PBE+D3(BJ) run on NaIn (Pm-3m) finished: computed bandgap = 0.00 eV
PBEsol run on GaScO3 (P3m1) (remark: doubtful: the cell is unstable against strain in DFT) finished: stiffness matrix element C11 = 175.3 GPa, stiffness matrix element C12 = 283.3 GPa, stiffness matrix element C13 = 61.33 GPa, stiffness matrix element C33 = 41.47 GPa, stiffness matrix element C44 = 34.33 GPa
PBEsol run on CdS (P63mc) finished: lattice constant a = 4.114 angstrom, unit cell dimension c = 26.85 angstrom, calculated density = 4.875 g/cm³, mean nearest-neighbor separation = 2.519 angstrom, min. S–1NN distance = 2.518 angstrom, longest S bond length in the first coordination shell = 2.520 angstrom; vs observed: CdS (greenockite, hexagonal, P63mc): density 4.82 g/cm³
PBEsol run on Sc4Al3N7 (Immm), -1.2% biaxial strain in the (001) plane finished: computed minimum direct energy gap = 0.525 eV
PBEsol run on In5P2As2Sb (I-4m2) finished: formation enthalpy = -0.15 eV/atom
SevenNet-l3i5 (machine-learned potential) run on Ga2CO (P-6m2) finished: incompressibility = 166 GPa
PET-MAD-S 1.6 (machine-learned potential) run on cubic perovskite BaMoO3 (Pm-3m), at 6 GPa (remark: without LO-TO splitting) finished: highest phonon wavenumber at q = 0 (without LO–TO splitting) = 569 cm⁻¹
PBE run on In4P3N (P-43m) finished: lattice constant a = 5.730 angstrom, calculated density = 4.998 g/cm³, mean nearest-neighbor separation = 2.380 angstrom, min. In–1NN distance = 2.274 angstrom, longest In bond length in the first coordination shell = 2.558 angstrom
r2SCAN run on WReTe4 (P21/m) (remark: doubtful: it includes the strain energy of another functional's geometry) finished: formation enthalpy = -0.05 eV/atom
PET-OMat-S (machine-learned potential) run on TiSi (Cmmm), +4.5% biaxial strain in the (010) plane, other dimensions held (remark: without LO-TO splitting) finished: highest phonon wavenumber at q = 0 (without LO–TO splitting) = 296 cm⁻¹
MACE-MPA-0 (machine-learned potential) run on FeIr3Sn4 (R3), +2.4% biaxial strain in the (0001) plane (remark: not the ground state) finished: strain energy = 1.979 meV atom⁻¹, mean in-plane stress σ∥ (positive = tensile) = 1.024 GPa
SevenNet-l3i5 (machine-learned potential) run on NiAs-type CrTe, +2.4% biaxial strain in the (11-20) plane finished: cell volume per atom = 23.8 Å³ per atom; vs observed: unstrained CrTe (P63/mmc): volume 21.31 Å³/atom (diffraction)